With r2SCAN meta-GGA, we obtain for rocksalt AgCl [Fm-3m] an electronic contribution to the dielectric constant of 4.52, a lowest optical phonon frequency of 115 cm^-1, a highest Γ-point phonon frequency including LO–TO splitting of 179 cm^-1 and an Ag Einstein frequency (other atoms held fixed) of 70 cm^-1. Experimentally, it has an electronic permittivity of 4. With PBEsol, harmonic, we obtain for AcAu2Si2 [I4/mmm] (element: Au) a single-axis r.m.s. vibration amplitude of gold at 298 K calculated with the PBEsol functional of 0.091 Å. Calculations on NaPbSbS3 [Cm] with HSE06 hybrid DFT yield a calculated energy gap of 1.22 eV. With HSE06 hybrid DFT, we obtain for NaAcPo2 [P-3m1] a calculated energy gap of 2.04 eV. Calculations on YNi [Cmcm] with r2SCAN meta-GGA yield a density of 6.10 g/cm3, a decomposition energy (negative if stable) of -25 meV/atom, a cohesive energy of 4.76 eV atom⁻¹ and a density of states at the Fermi energy of 0.74 per eV per atom. With r2SCAN meta-GGA, we obtain for Li2PtH [R-3m] an intrinsic resistivity at 300 K of 7.0 μΩ·cm. Calculations on Na5H(OH)4 [C2] with r2SCAN meta-GGA yield an electronic contribution to the dielectric constant of 2.38, a min. optical phonon freq. (Γ point) of 107 cm^-1, a highest Γ-point phonon frequency including LO–TO splitting of 3700 cm^-1 and a mean infrared-active phonon frequency of 206 cm^-1. Calculations on ScReC2 [R-3m] with r2SCAN meta-GGA yield a net magnetization of 0.00 μ_B/atom.